| compound | space group | system | experimental value | method | remark | result |
|---|---|---|---|---|---|---|
| Ni3IrGe2Si2 | Pm | under biaxial strain of +3% in the (001) plane | - | GGA-PBEsol | - | longest center-to-vertex distance in the Ge coordination polyhedron 2.873 Å; ε⊥ (normal to the (001) plane) -3.181 % |
| Bi2Mg2Ca | P-3m1 | - | - | SevenNet-l3i5 (machine-learned potential) | - | softest optical mode frequency at q = 0 (negative if unstable) 45.21 1/cm |
| SnSi5C6 | P3m1 | +3% strain applied along the [11-20] axis | - | GGA-PBE | - | average electron effective mass 0.39 mₑ |
| CdZnIn4O8 | F-43m | +1.5% uniaxial strain along [001] | - | HSE06@PBE | - | computed direct band gap 2.607 eV |
| AlCu | P4/mmm | - | - | PBE+rVV10L | - | B0 112 GPa |
| NbBa2YO6 | P4/mmm | - | - | MACE-MPA-0 (machine-learned potential) | - | softest optical mode frequency at q = 0 (negative if unstable) -285.8 1/cm |
| Mg2GeSnO6 | R3 | - | - | r²SCAN | - | average electron effective mass 0.34 mₑ |
| 3C-SiC | F-43m | +2% biaxial strain in the (111) plane | - | r²SCAN | - | strain energy 14.56 meV atom⁻¹; mean in-plane stress (negative in compression) 11.34 GPa |
| Al3GaEu | I-4m2 | +2% biaxial (001) strain at constant perpendicular cell length | - | GGA-PBEsol | - | highest spin moment of any atom 6.551 Bohr magnetons; strain energy 5.974 meV atom⁻¹; mean in-plane stress (negative in compression) 2.345 GPa |
| TiSnN2Cl2 | Pmm2 | - | - | PBE+D3(BJ) | - | volumetric mass density 4.073 g/cm^3; average nearest-neighbour interatomic distance 2.199 Å; a-axis length 3.415 Å; b lattice parameter 3.977 Å; unit-cell edge length c 7.970 Å |
| Mn3K5O6 | I-42d | - | - | PBE+U | - | volume 19.3 Å^3/atom |
| LiAlO2 | R3m | - | - | GW (G0W0 from PBEsol) | - | computed energy band gap 7.88 eV |
| TiHfSiGe | Pmm2 | - | - | GGA-PBE | - | a-axis length 3.808 Å; b lattice parameter 7.508 Å; unit-cell edge length c 4.758 Å; volumetric mass density 7.987 g/cm^3; average nearest-neighbour interatomic distance 2.645 Å |
| Ga3In2AlAs6 | P31m | shear strain of +1.5% between the [11-20] and [0001] directions | - | GGA-PBEsol | doubtful: the gap is so narrow that the bands may be crossed or inverted | computed direct band gap 0.030 eV |
| HfSiO4 | C2/c | - | HfSiO4 (amorphous): band gap = 6.0 eV | GGA-PBEsol | - | computed energy band gap 4.33 eV |
| Cu2ZnSnSe4 | Pmm2 | - | Cu2ZnSnSe4 (I-42m): volume = 22.93 Å³/atom (diffraction) | GGA-PBE | - | volume 24.1 Å^3/atom |